DFT results

At the DFT-PBEsol level, Cd2ZnC3N6 [C2/m] shows a volume per atom of 12.1 Å³ per atom. At the DFT-PBEsol level, Co3PdNi8 [C2/m] shows a volume per atom of 10.8 Å³ per atom. According to r2SCAN+D4+SOC, BaAl2Se2Te2 [Cccm] (-2% uniaxial strain along [100]) has a volume per atom of 32.1 Å³ per atom. At the DFT-r2SCAN level, ordered Pt5Si0.5Ge0.5 [P-1] (remark: doubtful: the cells may differ in a second way, such as a distortion that only some of them made, so their differences needn't come from the stated change) shows a volume per atom of 15.4 Å³ per atom. At the DFT-r2SCAN level, AlZn2Ag3 [Cmmm] shows a volume per atom of 15.7 Å³ per atom. According to HISS, Pt [Fm-3m] (+2% uniaxial strain along [001]) has a volume per atom of 15.0 Å³ per atom. As measured, unstrained Pt (Fm-3m) has a volume of 15.08 Å³/atom (diffraction). At the DFT (LDA) level, CuPd2Mg [Fm-3m] shows a volume per atom of 13.6 Å³ per atom. According to r2SCAN+D3(BJ), α-KHF2 [I4/mcm] has a volume per atom of 13.0 Å³ per atom. As measured, it has a volume of 13.68 Å³/atom (diffraction). At the MACE-MPA-0 (machine-learned potential) level, CdZnSe2 [Pmc21] shows a volume per atom of 26.8 Å³ per atom. According to DFT-PBEsol, Bi2MgCaRb2 [P-4m2] has a volume per atom of 38.1 Å³ per atom. According to DFT-HSE06, ZrGe [Cmcm] has a volume per atom of 18.6 Å³ per atom. According to DFT-r2SCAN, BaSrAuGa [R3m] has a volume per atom of 38.4 Å³ per atom. According to DFT-r2SCAN, In3Ru [P42/mnm] (+1.6% [110] uniaxial strain) has a volume per atom of 22.6 Å³ per atom. According to rVV10, Al2PtNi [I-4m2] has a volume per atom of 13.8 Å³ per atom. According to DFT-HSE06, ZrHfCa2Sb4 [P2/m] has a volume per atom of 28.0 Å³ per atom. At the DFT-r2SCAN level, WY6O12 [R-3] shows a volume per atom of 13.5 Å³ per atom. When it is measured, the volume is 13.48 Å³/atom (diffraction). At the DFT-r2SCAN level, tetragonal KN3 [I4/mcm] (-3% [100] uniaxial strain) shows a volume per atom of 16.1 Å³ per atom. As measured, unstrained KN3 (I4/mcm) has a volume of 16.62 Å³/atom (diffraction). According to DFT (LDA), As4Se3 [R-3m] (under 3 GPa pressure) has a volume per atom of 20.3 Å³ per atom. At the vdW-DF-cx level, AlHf2 [P63/mmc] shows a volume per atom of 19.4 Å³ per atom. According to MACE-MPA-0 (machine-learned potential), FeTi5 [P4/mmm] has a volume per atom of 15.8 Å³ per atom. At the DFT (LDA) level, VIr2Rh [P4/mmm] (+1% biaxial strain in the (110) plane) shows a volume per atom of 13.5 Å³ per atom. At the DFT-PBEsol level, La2HfZrO7 [Cm] (at 15 GPa) shows a volume per atom of 12.3 Å³ per atom. According to DFT-PBEsol, Pt6AuAs [Fm-3m] has a volume per atom of 15.4 Å³ per atom. According to DFT-PBEsol, fluorite-type BaF2 (starting from the CaF2 prototype) has a volume per atom of 19.2 Å³ per atom. When it is measured, the volume is 19.86 Å³/atom (diffraction).